rock-salt AgF (space group Fm-3m), +2.4% uniaxial strain along [001] by PBEsol -> mean Fermi velocity 2.413 10⁵ m/s
silver (space group Fm-3m) by PBE -> mean Fermi velocity 14.10 10⁵ m/s
germanium antimonide (space group Fm-3m) by PBE -> mean Fermi velocity 13.97 10⁵ m/s
BAlNSb (space group R3m), P = 4 GPa by LAK (remark: doubtful) -> mean Fermi velocity 11.67 10⁵ m/s
ThZn2 intermetallic (space group P6/mmm), shear strain of +1.2% between the [1-100] and [11-20] directions by WC (remark: doubtful) -> mean Fermi velocity 3.302 10⁵ m/s
ordered NbAs0.5P0.5 (space group Imm2), (001) plane strained biaxially by -0.8% by PBEsol (remark: doubtful) -> mean Fermi velocity 3.243 10⁵ m/s
L12 TiPd3 by LDA -> mean Fermi velocity 2.621 10⁵ m/s, shear modulus (Hill average) 107.3 GPa, Young's modulus (Hill average) 278.4 GPa, elastic constant C11 329.7 GPa, elastic constant C12 178.2 GPa, elastic constant C44 135.6 GPa
CoFe intermetallic (space group R-3m), uniaxially strained by +1.5% along [0001] by PBEsol -> mean Fermi velocity 2.745 10⁵ m/s, largest spin moment on one atom 2.346 μB, energy relative to the unstrained cell 1.963 meV/atom, uniaxial stress, positive in tension 4.232 GPa; vs expt.: unstrained Fe0.5Co0.5 (B2, Pm-3m): ordered moment 3 μB (for Fe, ordered alloy, approximate value, polarised neutron diffraction)
silver phosphide (space group Pmm2) by r2SCAN (remark: doubtful) -> mean Fermi velocity 8.039 10⁵ m/s
B2 CoTi (space group Pm-3m) by PBEsol -> mean Fermi velocity 3.264 10⁵ m/s, elastic constant C12 148.2 GPa, elastic constant C44 68.99 GPa, largest spin moment on one atom 0.807 μB; vs expt.: C12 129 GPa (rectangular parallelepiped resonance), C44 68 GPa (rectangular parallelepiped resonance)
delafossite PdCoO2 (space group R-3m), (0001) plane strained biaxially by +2% by LAK -> mean Fermi velocity 5.629 10⁵ m/s, energy relative to the unstrained cell 9.189 meV/atom, mean in-plane stress, positive in tension 6.907 GPa
L12 Mg3Sn by PBE (remark: doubtful) -> mean Fermi velocity 9.648 10⁵ m/s
potassium lanthanum hydride (KLaH2) (space group P-3m1) by r2SCAN -> mean Fermi velocity 2.816 10⁵ m/s
B2 IrAl (space group Pm-3m) by PBE -> mean Fermi velocity 4.395 10⁵ m/s, shear modulus (Hill average) 88.96 GPa, Young's modulus (Hill average) 236.5 GPa, elastic constant C11 300.0 GPa, elastic constant C12 195.6 GPa, elastic constant C44 127.1 GPa
MnZnTe2 (space group R3m) by LDA (remark: not the ground state) -> mean Fermi velocity 2.087 10⁵ m/s, spin polarisation near the Fermi level -50.05 %, largest spin moment on one atom 4.031 μB
RuNi2 intermetallic (space group Fm-3m) by PBE (remark: doubtful) -> mean Fermi velocity 1.803 10⁵ m/s